Simulation summary

[DFT-HSE06] HfV₂P in Cmcm, no. 63, (100) surface plane, t_film = 6.7 Å: theoretical band gap = 0.00 eV
[BEEF-vdW] full-Heusler TiMn2Ge in Fm-3m, (110) surface, 8.2 Å film (remark: doubtful: it includes the strain energy of another functional's geometry): surface energy = 1.96 J/m2
[BEEF-vdW] MgIr₂In in P4/mmm, no. 123, neutral magnesium on the iridium site (Mg(Ir)), 32-atom supercell, elemental reference states (remark: doubtful: it includes the strain energy of another functional's geometry): formation energy = 0.27 eV
[DFT-r2SCAN] Pd5AuAl6 in P2/m, (001) surface, 13.0 Å film: work function = 4.83 eV
[DFT-PBEsol] Cs2VF4 in I4/mmm, (100) surface, 8.5 Å film (remark: not the ground state): ionization energy = 0.69 eV
[MS-PBEl] ScTi₃AsP in Amm2, no. 38 (remark: doubtful: it includes the strain energy of another functional's geometry): energy of mixing from ScTi3As2 and ScTi3P2 in the I4mm structure = 7.917 meV/atom
[DFT-r2SCAN] Rh₅Sn₃ in Cmmm, no. 65, substitutional silver impurity at the rhodium site (Ag(Rh)) (next to 6 Rh and 6 Sn), substituted fraction x = 1/20: density of states within about 0.4 eV of the Fermi level = 0.466 states/eV per atom
[DFT-r2SCAN] WMo₂CrN₄ in P6̄m2, no. 187, (112̄0) surface plane, t_film = 5.6 Å: surface energy = 2.47 J/m2
[DFT-r2SCAN] NaBaAgSnS4 in I-4, As substituting for S, 6.25% As: lattice constant a = 7.136 Å, lattice constant c = 8.149 Å, mean distance from the doped site to its 3 nearest neighbours = 2.677 Å, change in volume per atom = 0.339 %
[PET-OMat-S (machine-learned potential)] HgZn4S3Te2 in Cm: lowest optical phonon at the zone centre (negative if imaginary) = 27.10 cm⁻¹
[DFT-r2SCAN] Sn₅Se₆ in C2/m, no. 12: formation energy = -0.40 eV/atom
[PET-OMat-S (machine-learned potential)] Ni₃AuZn₂ in P4/mmm, no. 123, (110) surface plane, t_film = 4.0 Å: surface energy = 1.27 J/m2
[DFT-HSE06] MAX-phase niobium gallium carbide, substitutional molybdenum impurity at the niobium site (Mo(Nb)), substituted fraction x = 1/16: density of states within about 0.4 eV of the Fermi level = 0.312 states/eV per atom
[DFT-PBEsol] copper antimony disulfide (CuSbS₂) in C2/c, no. 15: volume = 20.1 Å³/atom; vs experimental value: CuSbS2 (Pnma): volume 20.70 Å³/atom (diffraction)
[HSE12] Pb₂CdS₃ in Cmcm, no. 63, (001) surface plane, t_film = 11.7 Å (remark: doubtful: it includes the strain energy of another functional's geometry): surface energy = 0.10 J/m2
[optPBE-vdW] MnPd₅S in P4/mmm, no. 123, substitutional vanadium impurity at the manganese site, substituted fraction x = 1/4 (remark: doubtful: it includes the strain energy of another functional's geometry): substitution energy = 0.20 eV